Formula & Space group & Case & Method & Remark & Result & expt. \\
\hline
Ga₃InS₂Se₂ & #156 & neutral Ga-on-Se antisite defect (site 1 of 2), 32-atom host supercell & PBE+D3(BJ) & - & mean outward shift of the defect site's first shell of neighbours 0.079 Å; largest shift of a host atom 0.127 Å & - \\
InSSbTe₂ & - & two-dimensional structure & BLYP & doubtful & ionization energy 5.85 eV & - \\
C₆PbSi₅ & #6 & - & HSE06@PBE & - & calculated widest gap near the Fermi level 1.491 eV; calculated gap between filled and empty levels 1.491 eV & - \\
NaAgClBr & R3m & (11-20) surface, 4.1 Å film & GGA-PBEsol & - & calculated band gap 2.69 eV & - \\
NiTe₂ & #12 & Co replacing Ni, 1-in-8 doping, with -0.75% equibiaxial strain parallel to (101̄0) & PBE+D2 & doubtful: it includes the strain energy of another functional's geometry & substitution energy 0.09 eV & - \\
PdSe2 & Pa-3 & Sb substituting for Se, 1 in 16 & LDA & doubtful: it includes the strain energy of another functional's geometry & substitution energy -0.34 eV & - \\
O₄Sc₂Zn & #160 & neutral O vacancy (next to 3 Sc), 28-atom host supercell & GGA-PBE & - & mean outward shift of the defect site's first shell of neighbours -0.032 Å; largest shift of a host atom 0.067 Å & - \\
elpasolite Cl₆Cs₂InNa & - & - & HSE06@PBE & - & calculated band gap 4.47 eV & optical gap = 4.9 eV (powder, UV-vis absorption) \\
ordered Ta₀.₅Nb₀.₅N & #187 & O replacing N, site fraction 1/24 & SevenNet-l3i5 (machine-learned potential) & - & substitution energy -0.75 eV & - \\
CN₂Ti₃ & #164 & (101̄0) slab, 7.8-Å-thick slab & GGA-PBEsol & - & surface energy 3.37 J/m2 & - \\
In₃PSb₂ & #156 & (112̄0) slab, 9.1-Å-thick slab & PBE+D3 & - & electron affinity 3.92 eV & - \\
antifluorite Mg₂Sn & #225 & (111) slab, 3.9-Å-thick slab & PET-OMat-S (machine-learned potential) & - & surface energy 0.47 J/m2 & - \\
SiSeS & Ima2 & - & PBE+D3(BJ) & - & volume 25.4 Å³/atom & - \\
zinc-blende InSb & - & (110) slab, 11.4-Å-thick slab & RPBE & - & calculated band gap 0.69 eV & bulk InSb (zincblende, F-43m): band gap = 0.18 eV (298 K) \\
Si₆Ti₂W & #21 & - & GGA-PBEsol & - & lattice constant a 4.676 Å; lattice constant b 8.093 Å; lattice constant c 6.482 Å; density 6.065 g/cm³; mean distance to the nearest neighbour 2.533 Å; shortest distance between two atoms 2.520 Å & - \\
Bi₂GeSe₄ & #160 & - & r²SCAN & - & calculated band gap 0.35 eV & - \\